Simulation summary

Ti2ZrBa3O9 [#38]
functional: PET-MAD-S 1.6+D3(BJ) (machine-learned potential)
atomic volume: 13.6 Å³/atom

zincblende boron phosphide, [111] axis strained uniaxially by -1.5%
functional: PBEsol
atomic volume: 11.4 Å³/atom
observed: unstrained BP (F-43m): volume = 11.68 Å³/atom (diffraction)

Ni3Co3FeGe [#99], [100] axis strained uniaxially by -2.4%
functional: PET-OMat-S (machine-learned potential)
atomic volume: 11.1 Å³/atom

ZrS2 [Fm-3m]
functional: LDA
atomic volume: 19.4 Å³/atom

FeSrOTe [#63]
functional: CHGNet 0.3.0 (machine-learned potential)
remark: doubtful: it relaxed to a cell whose proportions differ from the given one's by over 8%
atomic volume: 24.8 Å³/atom

Bi2ScSbTe6 [#160]
functional: PBE+D3(BJ)
atomic volume: 31.9 Å³/atom

CuAgCo2 [#10], (001) in-plane biaxial strain of +0.75%
functional: PET-OMat-S (machine-learned potential)
atomic volume: 13.1 Å³/atom

karrooite (magnesium dititanate)
functional: PBE
atomic volume: 11.7 Å³/atom
observed: volume = 11.37 Å³/atom (diffraction)

lanthanum tantalate (LaTaO4) [#31]
functional: SevenNet-0 (machine-learned potential)
atomic volume: 24.9 Å³/atom
observed: LaTaO4 (Cmc21): volume = 13.63 Å³/atom (diffraction)

NiPdGe2 [#11]
functional: LDA
atomic volume: 14.2 Å³/atom

NiHfGe2 [#26], (001) in-plane biaxial strain of +1%
functional: PBE
atomic volume: 16.7 Å³/atom

theta-Ga2Cu [#123]
functional: LDA
atomic volume: 14.6 Å³/atom
observed: volume = 15.59 Å³/atom (diffraction)

NaCl-type gallium(III) nitride
functional: PBE
atomic volume: 9.7 Å³/atom
observed: GaN (P63mc): volume = 11.52 Å³/atom (diffraction)

Mg2SeTe [Pmn21]
functional: PBEsol
atomic volume: 29.5 Å³/atom

WMoS4 [#164]
functional: PBE+D3(BJ)
atomic volume: 17.3 Å³/atom

rock-salt SnTe [Fm-3m], at 0.5 GPa
functional: PET-OMat-S (machine-learned potential)
atomic volume: 32.5 Å³/atom
observed: SnTe (Fm-3m) at ambient pressure: volume = 31.45 Å³/atom (diffraction)

In2GaP3 [P3m1]
functional: PET-OMat-S (machine-learned potential)
atomic volume: 24.6 Å³/atom

4H-silicon carbide [#186]
functional: PBE
atomic volume: 10.5 Å³/atom
observed: SiC (R3m): volume = 10.35 Å³/atom (diffraction)

In2NP [#156]
functional: PBEsol
atomic volume: 20.1 Å³/atom

MgGdPtIn3 [Pmma]
functional: PBE+U
atomic volume: 22.8 Å³/atom

TaVN2 [P-6], -1.5% uniaxial strain along [1-100]
functional: PBE
atomic volume: 10.5 Å³/atom

CsCl-type AgCd
functional: LDA
atomic volume: 17.5 Å³/atom
observed: volume = 18.46 Å³/atom (diffraction)

GaInAsBi [#160]
functional: PBEsol+D3(BJ)
atomic volume: 28.8 Å³/atom

silver(I,III) oxide (AgO) [#131], (001) in-plane biaxial strain of -0.8%
functional: PBEsol
atomic volume: 14.1 Å³/atom
observed: unstrained AgO (C2/c): volume = 13.31 Å³/atom (diffraction)